Computed values

| formula | space group | case | functional | remark | V/N [Å3/atom] | lab value |
|---|---|---|---|---|---|---|
| Ga4AsSb3 | #160 | (0001) plane strained biaxially by +3% | MACE-MPA-0+D3(BJ) (machine-learned potential) | - | 28.4 | - |
| YScAlN3 | P3m1 | -1.2% uniaxial strain along [1-100] | PET-OMAD-S (machine-learned potential) | - | 11.1 | - |
| MoW3O12 | #99 | (001) plane strained biaxially by +1% | PET-OMat-S (machine-learned potential) | - | 14.5 | - |
| Bi2TiZn | #156 | - | PET-OMAD-S (machine-learned potential) | - | 27.3 | - |
| TiHfPb2O6 | #99 | - | SevenNet-l3i5 (machine-learned potential) | - | 13.9 | - |
| Sn2SSe3 | #6 | +2.4% [001] uniaxial strain | optB86b-vdW | - | 25.6 | - |
| PbSnTe2 | Pmma | - | PBEsol | - | 32.6 | - |
| cubic cadmium monosulfide | #216 | - | r2SCAN+rVV10 | - | 25.1 | volume = 24.81 Å³/atom (diffraction) |
| Sn5Si7 | #8 | (001) plane strained biaxially by -1% | PET-OMAD-S (machine-learned potential) | - | 25.1 | - |
| Rh3Ir3HfAs4 | #38 | - | PBE | - | 15.9 | - |
| TiS3 (titanium trisulphide) | #11 | - | PBE+D3(BJ) | - | 17.8 | volume = 18.12 Å³/atom (293 K, diffraction) |
| CuAu-ordered AlGaAs2 | #115 | +1% [001] uniaxial strain | LDA | - | 22.4 | - |
| ZnHg2S2Se | #119 | - | PET-OMAD-S (machine-learned potential) | - | 24.1 | - |
| MoZrS4 | #10 | at a pressure of 2 GPa | rev-vdW-DF2 | - | 18.6 | - |
| AlInP2 | #115 | (001) plane strained biaxially by +1% | PBEsol | - | 23.0 | - |
| Ge2C | #119 | - | vdW-DF-cx | - | 15.5 | - |
| NiY2SiS6 | #123 | - | MACE-MPA-0 (machine-learned potential) | - | 19.0 | - |
| WTaS2Se2 | #187 | - | rev-vdW-DF2 | - | 19.9 | - |
| MnVO4 | Cmmm | -1% biaxial strain in the (001) plane | PBE | - | 9.6 | - |
| GeSn3O8 | #12 | - | PET-MAD-S 1.6+D3(BJ) (machine-learned potential) | - | 11.3 | - |
| vacancy-ordered double perovskite cesium hexaiodohafnate | - | - | MACE-MPA-0 (machine-learned potential) | - | 48.3 | volume = 43.46 Å³/atom (diffraction) |
| WO3 | P-421m | +1% biaxial strain in the (001) plane | PET-OMat-S (machine-learned potential) | doubtful | 14.6 | unstrained WO3 (P21/c): volume = 13.24 Å³/atom (diffraction) |
| MoW2Nb | #99 | - | PET-OMat-S (machine-learned potential) | - | 16.5 | - |
| Zn7S4Se3 | #160 | (0001) plane strained biaxially by -2.4% | Stillinger-Weber (force field) | - | 20.6 | - |